zinc aluminate spinel [Fd-3m, #227], under biaxial strain of +2.4% in the (001) plane | rigid-ion Morse (force field) | E(ε) − E(0): 7.129 meV/atom | average in-plane stress (tensile positive): 4.967 GPa
indium gallium antimonide InGaSb2 [P3m1, #156], [1-100], [0001] shear strain component = +3.6% | SevenNet-l3i5 (machine-learned potential) | E(ε) − E(0): 1.637 meV/atom | shear component of the stress tensor: 0.438 GPa
In4GaP4As [Cm, #8], under biaxial strain of -1% in the (001) plane | PBE | electron effective mass: 0.05 m_e
AgCuSn2 intermetallic [P4mm, #99] | LDA | formation energy: 0.13 eV per atom
potassium tantalum niobium oxide K3TaNb2O9 [P4/mmm, #123] | r2SCAN | volume per atom: 12.8 Å^3/atom
ZrSSe [R3m, #160] | LDA | Fermi-surface average of vF: 1.915 10⁵ m/s
NbPF [P-6m2, #187] | rev-vdW-DF2 | formation energy: -1.08 eV per atom
SnSi7C8 [P3m1, #156] | GFN1-xTB (tight binding) | C13: 81.82 GPa | C33: 437.4 GPa | C44: 98.38 GPa | Poisson's ratio from the Hill-averaged bulk and shear moduli: 0.241 | theoretical Vickers hardness (Hv, empirical model): 19.01 GPa | longitudinal sound speed in the polycrystalline material: 9.984 km s⁻¹
ZnTe (zinc telluride), under biaxial strain of -1% in the (001) plane | PBE (remark: without LO-TO splitting) | highest Γ-point phonon frequency: 171 cm-1; vs observed: unstrained ZnTe (zinc blende, F-43m): highest zone-centre phonon = 177 cm⁻¹ (single crystal, 300 K, off-resonance Raman)
iron tin silicide Fe4SnSi3 [R3, #146] | PBE | net magnetization: 0.51 Bohr magnetons per atom
gallium aluminum arsenide Ga2AlAs3 [Imm2, #44], under biaxial strain of -2% in the (001) plane | GFN1-xTB (tight binding) | volume per atom: 22.8 Å^3/atom
strontium iron oxide Sr4Fe4O11 [Cmmm, #65], under uniaxial strain of -1% in the [001] direction | MACE-MPA-0 (machine-learned potential) | E(ε) − E(0): 0.906 meV/atom | uniaxial stress σ (positive in tension): -2.272 GPa
Ge2BiSb3Te8, nanosheet, +1.5% in-plane biaxial strain | r2SCAN (remark: doubtful) | IP: 4.77 eV
cubic strontium titanate [Pm-3m, #221] | GW (G₀W₀@LDA) | calculated minimum vertical band gap: 3.760 eV; vs observed: smallest direct gap = 3.75 eV (cubic perovskite, Γ-Γ)
MnCo2Ni intermetallic [Pmma, #51], under uniaxial strain of +1% in the [010] direction | PBE | D(E) averaged from about 0.2 eV below to about 0.2 eV above EF: 1.593 states/eV per atom | spin polarization around the Fermi energy: 4.46 % | largest atomic spin magnetic moment: 2.546 μB | E(ε) − E(0): 0.362 meV/atom | uniaxial stress σ (positive in tension): 1.425 GPa
8H-silicon carbide, under biaxial strain of +1.6% in the (0001) plane | PBE+D3 | calculated minimum vertical band gap: 2.842 eV; vs observed: unstrained SiC (cubic, F-43m): smallest direct gap = 6.0 eV (300 K)